{"compound": "2H-GaCuO2", "space_group": "P63/mmc", "system": "(10-10) surface, 7.9 Å film", "method": "r²SCAN+D3(BJ)-ATM", "ionization potential [eV]": 4.97}
{"compound": "LiMg₃Ag₄", "space_group": "Im3̄m, #229", "system": "Al_{Li}, 1 in 4", "method": "DFT-PBE", "remark": "doubtful", "substitution energy [eV]": 0.16}
{"compound": "MoReSe4", "space_group": "Cm", "system": "sheet, 2 layers", "method": "PBE+D3(BJ)", "mean nearest-neighbour distance [Å]": 2.514, "distance between the outermost atomic planes [Å]": 9.986, "average interlayer spacing [Å]": 6.409}
{"compound": "RhIrO₄", "space_group": "Cmmm, #65", "system": "neutral Oᵢ, 24-atom cell, from the pure elements", "method": "MACE-MPA-0 (machine-learned potential)", "formation energy E_f [eV]": 2.44}
{"compound": "CoPtSi₂", "space_group": "Pmn2₁, #31", "method": "DFT (r2SCAN)", "remark": "doubtful: it includes the strain energy of another functional's geometry", "E_f [eV atom⁻¹]": -0.56}
{"compound": "BaPd2As2", "space_group": "P4/mmm", "system": "Sb substituting for As, 8.33% Sb", "method": "DFT-PBEsol", "electronic density of states near the Fermi level (within about 0.4 eV) [states/eV per atom]": 0.508}
{"compound": "Ta₄Co₂N", "space_group": "Fd3̄m, #227", "method": "vdW-DF-cx", "electronic density of states near the Fermi level (within about 0.4 eV) [states/eV per atom]": 0.983, "spin polarisation near the Fermi level [%]": -12.28, "largest single-site spin moment (m_max) [μB]": 0.728}
{"compound": "MgHf₂O₅", "space_group": "Cmcm, #63", "method": "MACE-MPA-0+D3(BJ) (machine-learned potential)", "E_f [eV atom⁻¹]": -3.52}
{"compound": "TiPdSi₂ (1 0 0)", "space_group": "Pmn2₁, #31", "system": "5.9 Å film", "method": "PW91", "electronic density of states near the Fermi level (within about 0.2 eV) [states/eV per atom]": 0.665}
{"compound": "Ga₃P₂Sb (112̄0)", "space_group": "P3m1, #156", "system": "6.0 Å film", "method": "DFT (LDA)", "ionization potential [eV]": 5.29}
{"compound": "BiSbSeTe₂", "system": "Zn_{Sb} in a sheet, 25% Zn", "method": "hybrid DFT (HSE06)", "remark": "doubtful", "net spin magnetization integrated over the cell [μB]": 0.499, "largest single-site spin moment (m_max) [μB]": 0.037}
{"compound": "wurtzite cadmium(II) telluride", "space_group": "P6₃mc, #186", "method": "PET-OMAD-S+D3(BJ) (machine-learned potential)", "atomic volume [A^3/atom]": 33.0, "experiment": "CdTe (F-43m): volume = 34.01 Å³/atom (diffraction)"}
{"compound": "CsRbNa2Be2F8", "space_group": "P3", "method": "DFT-PBEsol", "isotropic shear modulus μ (Hill approximation) [GPa]": 9.05, "Young's modulus (Voigt–Reuss–Hill average) [GPa]": 24.31, "highest Γ-point phonon frequency of the simulation cell [cm-1]": 837.2, "energy relative to the composition-weighted average of RbNaBeF₄ and CsNaBeF₄ in their P63 forms [meV/atom]": 1.465, "Poisson's ratio from the Hill-averaged bulk and shear moduli": 0.343, "polycrystalline longitudinal sound velocity [km/s]": 3.537}
{"compound": "Ga5AlN6", "space_group": "P31m", "system": "(10-10) surface, 14.4 Å film", "method": "DFT (r2SCAN)", "computed band gap [eV]": 2.35}
{"compound": "LiAg₂Cd (1 1 0)", "space_group": "Fm3̄m, #225", "system": "6.9 Å film", "method": "DFT-PBEsol", "mean nearest-neighbour distance [Å]": 2.721, "distance between the top and bottom atomic planes of the slab [Å]": 4.735, "shortest nearest-neighbor distance [Å]": 2.633}
{"compound": "WMoSe₄", "system": "Sb_{Se} (next to 2 Mo and 1 W) in a sheet, 1 in 24", "method": "DFT-PBEsol", "computed widest band gap in the vicinity of the Fermi level [eV]": 1.389, "computed HOMO-LUMO gap [eV]": 0.000}